Simulation summary

Formula & Symmetry & Functional & Energy of formation [eV/atom] & expt. \\
\hline
Mg$_{2}$SiO$_{4}$ & Fd$\bar{3}$m & r2SCAN+rVV10 & -3.1 & formation enthalpy -2133.2 kJ/mol (γ (spinel), 298 K, assessed from calorimetry and phase equilibria) \\
Ba$_{2}$Cu$_{3}$Si & P6/mmm & DFT-r2SCAN & -0.1 & - \\
GeSiAs & C2/m & r2SCAN+rVV10 & 0.0 & - \\
Lu$_{2}$MgHfAs$_{4}$ & I4/mmm & DFT-r2SCAN & -1.3 & - \\
PbAs2O6 & C2/c & DFT-r2SCAN & -1.3 & - \\
WP$_{12}$O$_{24}$ & C2/m & DFT-r2SCAN & -1.9 & - \\
Li$_{2}$Pd$_{2}$Be & R$\bar{3}$m & DFT-r2SCAN & -0.4 & - \\
Hf6Cd4Tl2N3 & P-3m1 & DFT-r2SCAN & -0.8 & - \\
ReRuOs$_{2}$ & Cmcm & DFT-r2SCAN & -0.1 & - \\
Os2VAl & Fm-3m & DFT-r2SCAN & -0.6 & - \\
MgS & F-43m & r2SCAN+rVV10 & -1.6 & MgS (Fm-3m): formation enthalpy -345 kJ/mol (298 K, thermochemical tables) \\
Gd$_{7}$TiV$_{7}$SiO$_{32}$ & Fmm2 & DFT-HSE06 & -3.1 & - \\
monazite LaPO$_{4}$ & - & DFT-HSE06 & -3.2 & formation enthalpy -1912.5 kJ/mol (monoclinic, 298 K) \\
Sr$_{2}$Cu(BO$_{3}$)$_{2}$ & P2$_{1}$/c & DFT-r2SCAN & -2.6 & - \\
Bi$_{8}$Nb$_{16}$Ta$_{28}$Cs & #38 & DFT-r2SCAN & 0.0 & - \\
MnTiV4O14 & P-3 & r2SCAN+U & -2.4 & - \\